Calculated properties

HSEsol run on BaCuSi2P3 (P2_1/m, #11) finished: theoretical smallest direct gap = 1.772 eV
SevenNet-0 (machine-learned potential) run on YInV2O8 (I-4, #82) finished: elastic constant C44 = 29.29 GPa, Poisson's ratio (Hill average) = 0.377, longitudinal speed of sound in a polycrystal = 6.078 km/s, transverse speed of sound in a polycrystal = 2.703 km/s, elastic Debye temperature = 397.9 K
BEEF-vdW run on Ir5Co3 (P4/mmm, #123) finished: density of states within about 0.2 eV of the Fermi level = 1.295 states/eV per atom, spin polarisation near the Fermi level = -7.74 %, largest spin moment on one atom = 1.376 μB
HSE06 run on Ba3SrCa4Sn4 (Pm, #6) finished: formation energy = -0.76 eV per atom
r²SCANh run on BaAgO2 (P4/mmm, #123) finished: volume = 16.6 Å³ per atom
r²SCAN+D3(BJ) run on InBi5S2Se2Te5 (Cm, #8) finished: density = 7.046 g/cm³, mean distance to the nearest neighbour = 2.872 Å, lattice constant a = 21.80 Å, lattice constant b = 4.231 Å, lattice constant c = 10.65 Å, β of the conventional cell = 104.4 °
LDA run on Zn2CdSe3 (I212121) (remark: doubtful: it includes the strain energy of another functional's geometry) finished: energy of mixing from ZnSe and CdSe in the P6222 structure = 13.17 meV/atom
PBEsol run on KAu2 (Imma, #74) (remark: without LO-TO splitting) finished: highest zone-center phonon frequency = 145 cm⁻¹
MS0 run on Al5Si (P-62m) finished: volume = 16.1 Å³ per atom
r2SCAN run on SrCu2Sn2 (C2/m, #12) finished: density of states within about 0.2 eV of the Fermi level = 0.383 states/eV per atom
PBEsol run on Ba2Au4ZnGaIn2 (C222, #21) (remark: without LO-TO splitting) finished: highest zone-center phonon frequency = 157 cm⁻¹
HSE12s run on NbIr (P4/mmm) finished: volume = 15.6 Å³ per atom [experimental value: volume = 15.65 Å³/atom (diffraction)]
PBEsol run on Co5PtNi2 (I4/mmm, #139) finished: formation energy = -0.01 eV per atom
r²SCAN+D3(BJ) run on bromine(V) fluoride (Cmc2_1, #36), under 1.5 GPa pressure finished: volume = 13.6 Å³ per atom
r2SCAN run on FeCo2NiN (P4/mmm, #123) finished: theoretical band gap = 0.00 eV
MACE-MPA-0 (machine-learned potential) run on HfZrNiSi3 (Amm2, #38) finished: bulk modulus = 125 GPa
PBEsol run on ZrAuAl (F-43m, #216) finished: hole mass (harmonic mean over directions) = 0.245 m_e, shear modulus (Hill average) = 57.66 GPa, Young's modulus (Hill average) = 150.5 GPa, elastic constant C11 = 192.0 GPa, elastic constant C12 = 97.02 GPa
r2SCAN run on D022 VPt3 (I4/mmm, #139), -0.75% strain applied along the [110] axis finished: net magnetic moment = 0.26 μB per atom [experimental value: unstrained VPt3 (I4/mmm): saturation moment per atom = 0.025 μB (4.2 K, high-field magnetization to 150 kOe)]
HSE06 run on Mo3As (Pm-3n, #223), lattice parameters set to Nb3As values finished: lowest optical phonon at the zone centre (negative if imaginary) = 53.50 cm⁻¹
SevenNet-0 (machine-learned potential) run on Rh2CuSi2 (P4/mbm, #127) (remark: without LO-TO splitting) finished: highest zone-center phonon frequency = 394 cm⁻¹
r2SCAN run on MgTi2CSn (P4/mmm, #123) finished: lattice constant a = 4.257 Å, lattice constant c = 4.315 Å, density = 5.325 g/cm³, mean distance to the nearest neighbour = 2.311 Å, mean distance from Ti to its 2 nearest neighbours = 2.128 Å
GW (G0W0@HSE06) run on sulfur(VI) oxide (P2_1/c, #14), +2% equibiaxial strain in (010) finished: theoretical band gap = 9.74 eV
r2SCAN run on K5AgO2Te (P4/mmm, #123) finished: mean electron effective mass = 1.13 electron masses
LDA run on SiGeS4 (I4_1/a, #88) (remark: without LO-TO splitting) finished: highest zone-center phonon frequency = 599 cm⁻¹